Computed values

YV8Sb5 [#59] / DFT (PBE) / formation energy -0.03 eV atom⁻¹
IrSn2 [#225], at p = 1 GPa / SevenNet-l3i5 (machine-learned potential) / volume per atom 22.0 Å3/atom [experimental value: IrSn2 (Fm-3m) at ambient pressure: volume = 21.22 Å³/atom (diffraction)]
Os4GeSi3 [#146] / PET-OMat-S (machine-learned potential) / lowest optical phonon frequency at Γ (imaginary shown as negative) 118.8 1/cm
LaTiSbO6 [P312] / DFT (PBE) / static ε_r 24.7
Cd2HgSeTe2 [#156] / DFT (PBE) / lowest optical phonon frequency at Γ (imaginary shown as negative) 22.80 1/cm
WMoS2Se2 [#8], (100)-plane biaxial strain: -0.75% / PBE+D3(BJ) / calculated energy gap 0.82 eV [experimental value: WMoS2Se2 (alloy, P63/mmc): optical gap = 1.74 eV (nanostructure, UV-Vis absorbance)]
V3RuCo2Si3 [#44], (001)-plane biaxial strain: +1.2% / DFT (PBEsol) / volume per atom 14.0 Å3/atom
InGaSeTe [#160], under biaxial strain of -3% in the (0001) plane, other dimensions fixed / PBE+D3(BJ) / lowest optical phonon frequency at Γ (imaginary shown as negative) 42.48 1/cm
Y2TaNbO8 [C2] / DFT (PBEsol) / formation energy -3.33 eV atom⁻¹
ScGaS3 [#161] / DFT (PBE) / volume per atom 20.3 Å3/atom
Pb2ZrSnO6 [Amm2], -0.75% biaxial strain in the (100) plane / PET-OMAD-S (machine-learned potential) / volume per atom 13.9 Å3/atom
Be5S4Se [#119] / DFT (PBEsol) / formation energy -1.03 eV atom⁻¹
Cd2ZnSeTe2 [Imm2], +3% biaxial strain in the (100) plane, other dimensions held / HSE06@PBE / calculated energy gap 0.98 eV
SrCaPI [#25], at p = 4.5 GPa / PBE+D3(BJ) / calculated minimum direct band gap 1.109 eV
herzenbergite (SnS), (100)-plane biaxial strain: -1.2% / HSE06@PBE / calculated energy gap 1.16 eV [experimental value: unstrained SnS (herzenbergite, Pnma): band gap = 1.1 eV (indirect)]
Sn4S5Se3 [#8], (001)-plane biaxial strain: -1.5% / DFT (PBE) (remark: doubtful) / reciprocal of the direction-averaged inverse hole effective mass 0.722 mₑ
In4PAsSb2 [#160], (0001)-plane biaxial strain: +1% / r2SCAN+rVV10 (remark: doubtful) / N(E) within ~0.2 eV of E_F 0.025 states/eV per atom
Sc2O2Te [#139], uniaxial [001] strain of +2% / DFT (PBE) / average transverse strain -0.261 %
HgZnS2 [#8], (001)-plane biaxial strain: +0.8% / Stillinger-Weber (force field) / volume per atom 22.5 Å3/atom
HfTi2Ta2N5 [R3m] / DFT (PBEsol) (remark: doubtful) / N(E) within ~0.2 eV of E_F 0.364 states/eV per atom
Ti2Se3S, sheet, +1.5% biaxial strain in its plane / HSE06 hybrid DFT / calculated minimum direct band gap 1.567 eV
Sc3GaN4 [Pmmm] / HSE06 hybrid DFT / calculated energy gap 1.56 eV
Hf2SnSiO8 [#119] / DFT (PBE) / electron band mass 0.54 mₑ
MgMnO2 [#8] / DFT (PBE) (remark: not the ground state) / lowest optical phonon frequency at Γ (imaginary shown as negative) 128.3 1/cm
As4SeS [Pc], at 1 GPa / rev-vdW-DF2 / volume per atom 21.4 Å3/atom
RuNiGe4 [#166] / MACE-MPA-0 (machine-learned potential) (remark: without LO-TO splitting) / maximum zone-center phonon frequency (no LO-TO splitting) 188 1/cm
W2Hf2S5Se3 [#156] / PBE+D3(BJ) / mass density 7.701 g/cc / mean NN distance 2.518 Å / cell parameter a 3.358 Å / c-axis length 24.77 Å / average nearest-neighbor distance at the 6-coordinate Hf site 2.593 Å
K2LaAlTe4 [#12] / DFT (PBEsol) (remark: without LO-TO splitting) / maximum zone-center phonon frequency (no LO-TO splitting) 244 1/cm
LaB2 [#191], (11-20)-plane biaxial strain: -1.5% / DFT (PBE) / lowest optical phonon frequency at Γ (imaginary shown as negative) 290.2 1/cm
Ga4TeSe2S [P3m1] / DFT-LDA (remark: doubtful: it includes the strain energy of another functional's geometry) / formation energy -0.48 eV atom⁻¹
SnGe2SiO8 [#6], -4.5% uniaxial deformation along [010], cell otherwise fixed / DFT (PBEsol) / electron band mass 0.31 mₑ
Pb2Se2VO8Cl [#4], at p = 6 GPa / DFT (PBEsol) (remark: doubtful) / reciprocal of the direction-averaged inverse hole effective mass 4.670 mₑ